| compound | symmetry | system | method | remark | result | experiment |
|---|---|---|---|---|---|---|
| In6P2AsSb3 | P3m1 | - | LDA | without LO-TO splitting | highest-frequency Γ mode without LO–TO splitting 316 cm-1 | - |
| Ta₂TiCo₉ | P3̄m1, #164 | -1.5% biaxial strain in the (0001) plane | PBEsol | - | wavenumber of the lowest-lying optical phonon at the Brillouin zone centre (negative if imaginary) 108.0 cm-1 | - |
| TaW₃Mo₄ | Pmmm, #47 | +1.5% biaxial strain in the (100) plane, other dimensions held | PET-OMat-S (machine-learned potential) | without LO-TO splitting | highest-frequency Γ mode without LO–TO splitting 238 cm-1 | - |
| ZnSn | C2/m, #12 | - | WC | - | electronic density of states near the Fermi level (within about 0.2 eV) 0.388 states/eV per atom | - |
| InGa2Zn | R-3m | - | r2SCAN | - | density 6.763 g/cm^3; avg. NN distance r_NN 2.724 Å; unit cell dimension a 3.353 Å; length of lattice vector c 24.18 Å; mean bond length between the Zn site and its 12 nearest neighbours 3.002 Å | - |
| CrPt₅ | P6̄2m, #189 | - | LDA | not the ground state | net spin moment 0.37 μ_B/atom | - |
| Li₂ZnBr₄ | P4̄2m, #111 | - | PBEsol | - | average volume per atom 26.6 Å³/atom | Li2ZnBr4 (Pnma): volume = 24.79 Å³/atom (diffraction) |
| SnAs | P6₃/mmc, #194 | - | M06-SX | - | calculated bandgap energy 0.00 eV | - |
| VMn2 | I4/mmm | - | vdW-DF-cx | - | wavenumber of the lowest-lying optical phonon at the Brillouin zone centre (negative if imaginary) 180.2 cm-1 | - |
| Mg₂HfO₄ | Fd3̄m, #227 | - | HSE06 | - | calculated bandgap energy 6.08 eV | - |
| Pd₃FeAg₂ | P4/mmm, #123 | - | HSE12 | doubtful: it relaxed to a cell whose proportions differ from the given one's by over 8% | average volume per atom 15.7 Å³/atom | - |
| CaTi₂O₅ | Pmmn, #59 | - | BEEF-vdW | - | E_f -3.20 eV per atom | - |
| Mn₂N | Pnnm, #58 | - | revTPSS | doubtful: it includes the strain energy of another functional's geometry | E_f -0.28 eV per atom | - |
| Li₂GeMoN₄ | I4̄, #82 | - | RPA@r²SCAN | - | E_f -0.40 eV per atom | - |
| NiB₄ | R3̄m, #166 | -1% biaxial strain in the (0001) plane | MACE-MPA-0 (machine-learned potential) | - | energy relative to the unstrained structure 1.686 meV atom⁻¹; mean in-plane normal stress in the tension-positive convention -3.665 GPa | - |
| NaAlSe₂ | C2/c, #15 | +0.8% biaxial strain in the (001) plane | LDA | doubtful: it relaxed to a cell whose proportions differ from the given one's by over 8% | average volume per atom 23.4 Å³/atom | - |
| K₂H₆GeO₆ | R3̄, #148 | - | r2SCAN | - | static relative permittivity 6.2 | - |
| Na3TaSe4 | I-42m | - | sX-LDA | - | calculated minimum direct band gap 2.905 eV | - |
| ZrNbGaC | P-6m2 | - | PET-MAD-S 1.6 (machine-learned potential) | - | average volume per atom 15.7 Å³/atom | - |
| CaAgCuSi₂ | I4̄m2, #119 | - | PBEsol | - | second-order elastic constant C33 181.0 GPa; second-order elastic constant C44 56.15 GPa; VRH Poisson's ratio 0.276; longitudinal acoustic velocity (polycrystalline average) 5.616 km/s; transverse elastic wave velocity in the polycrystal 3.125 km/s; Debye characteristic temperature from elastic data 401.6 K | - |
| CuO | P4₂/mmc, #131 | +4.5% biaxial strain in the (100) plane, other dimensions held | HSE06 | without LO-TO splitting | highest-frequency Γ mode without LO–TO splitting 438 cm-1 | unstrained CuO (monoclinic tenorite, C2/c): highest zone-centre phonon = 633.5 cm⁻¹ (powder, in situ Raman) |
| Sr4Au4As3P | Imm2 | -1.5% biaxial strain in the (001) plane, other dimensions held | PBEsol | doubtful: the gap is so narrow that the bands may be crossed or inverted | calculated minimum direct band gap 0.044 eV | - |
| KSnFI₂ | P2₁/m, #11 | -3% biaxial strain in the (001) plane | r²SCAN+D3(BJ) | - | unit cell dimension a 8.018 Å; b lattice parameter 4.353 Å; length of lattice vector c 9.443 Å; density 4.647 g/cm^3; avg. NN distance r_NN 2.627 Å; min. I–1NN distance 3.106 Å | - |
| Sr2GeSiN4 | I-4 | - | MACE-MPA-0+D3(BJ) (machine-learned potential) | - | K_0 137 GPa | - |